Calculated properties

Bi<sub>2</sub>Pb<sub>2</sub>Ca in #164 was studied in GGA-PBEsol, where its density equals 8.338 g/cm³, its ⟨d<sub>NN</sub>⟩ equals 3.247 Å, its length of lattice vector a equals 5.346 Å, its unit cell dimension c equals 7.021 Å and its mean distance d<sub>avg</sub> of the 4 nearest atoms from the Pb site equals 3.207 Å.
As measured, NaNbN2 (R-3m) has a = 3.144, c = 16.942 Å (single crystal, single-crystal diffraction). NaNbN2 in R-3m was studied in r2SCAN meta-GGA, where its density equals 5.032 g/cm³, its ⟨d<sub>NN</sub>⟩ equals 2.204 Å, its length of lattice vector a equals 3.125 Å, its unit cell dimension c equals 16.85 Å and its mean distance d<sub>avg</sub> of the 6 nearest atoms from the Nb site equals 2.109 Å.
Ti<sub>2</sub>W<sub>3</sub> in #139 was studied in GGA-PBEsol, where its density equals 13.60 g/cm³, its ⟨d<sub>NN</sub>⟩ equals 2.701 Å, its length of lattice vector a equals 3.149 Å, its unit cell dimension c equals 15.94 Å and its mean distance d<sub>avg</sub> of the 8 nearest atoms from the Ti site equals 2.772 Å.
Zn<sub>2</sub>Li<sub>2</sub>AsP in #115 (1:1 superlattice) was studied in GGA-PBEsol, where its density equals 4.315 g/cm³, its ⟨d<sub>NN</sub>⟩ equals 2.486 Å, its length of lattice vector a equals 4.083 Å, its unit cell dimension c equals 5.783 Å, its average distance from P to its 8 nearest neighbors equals 2.481 Å and its average distance from As to its 8 nearest neighbors equals 2.523 Å.
Experimentally, CuAu (P4/mmm) has a = 2.8, c = 3.67 Å (X-ray diffraction). Experimentally, CuAu (tetra-auricupride, P4/mmm) has a density of 15.03 g/cm³. tetra-auricupride (CuAu) was studied in GGA-PBEsol, where its density equals 15.22 g/cm³, its ⟨d<sub>NN</sub>⟩ equals 2.679 Å, its length of lattice vector a equals 2.815 Å, its unit cell dimension c equals 3.586 Å and its mean distance d<sub>avg</sub> of the 12 nearest atoms from the Au site equals 2.724 Å.
Within GGA-PBEsol, Al<sub>2</sub>InP<sub>2</sub>As in #156 is found to have a density of 3.702 g/cm³, a ⟨d<sub>NN</sub>⟩ of 2.418 Å, a length of lattice vector a of 4.012 Å, a unit cell dimension c of 9.835 Å and a mean distance d<sub>avg</sub> of the 4 nearest atoms from the Al site of 2.432 Å.
As measured, K (cubic, Im-3m) has a density of 0.86 g/cm³ (293 K). Within GGA-PBEsol, hcp K in P63/mmc is found to have a density of 0.914 g/cm³.
Experiment gives Bi2LuO4I (P4/mmm) a = 3.872, c = 9.546 Å (diffraction). Within GGA-PBEsol, Bi<sub>2</sub>LuO<sub>4</sub>I in #123 is found to have a density of 9.178 g/cm³, a ⟨d<sub>NN</sub>⟩ of 2.415 Å, a length of lattice vector a of 3.868 Å, a unit cell dimension c of 9.481 Å and a mean distance d<sub>avg</sub> of the 20 nearest atoms from the I site of 3.768 Å.
Within GGA-PBEsol, Zr2Mo2CN in I-4m2 is found to have a density of 7.869 g/cm³, a ⟨d<sub>NN</sub>⟩ of 2.087 Å, a length of lattice vector a of 4.438 Å, a unit cell dimension c of 8.581 Å and a mean distance d<sub>avg</sub> of the 3 nearest atoms from the Zr site of 2.195 Å.
In experiments on BN (cubic, F-43m), the density is 3.5 g/cm³ (approximate). boron nitride in #42 was studied in rev-vdW-DF2, where its density equals 2.286 g/cm³, its ⟨d<sub>NN</sub>⟩ equals 1.450 Å, its length of lattice vector a equals 2.514 Å, its lattice parameter b equals 6.597 Å, its unit cell dimension c equals 4.348 Å and its d<sub>min</sub>(B–any atom) equals 1.450 Å.
Within GGA-PBEsol, Na<sub>3</sub>CsCl<sub>4</sub> in #221 is found to have a density of 2.430 g/cm³, a ⟨d<sub>NN</sub>⟩ of 3.085 Å, a length of lattice vector a of 6.170 Å, an average distance from Na to its 6 nearest neighbors of 3.085 Å and an average distance from Cs to its 6 nearest neighbors of 3.085 Å.
As measured, unstrained BaSe (cubic, Fm-3m) has a density of 5.02 g/cm³ (298 K). Within GGA-PBEsol, rock-salt barium monoselenide in #225 (ε_[110] = -0.5%, uniaxial) is found to have a density of 5.104 g/cm³, a ⟨d<sub>NN</sub>⟩ of 3.275 Å, a d<sub>min</sub>(Ba–first shell) of 3.275 Å, a longest Ba–neighbour distance in the first coordination sphere of 3.280 Å and an average transverse strain of 0.152 %.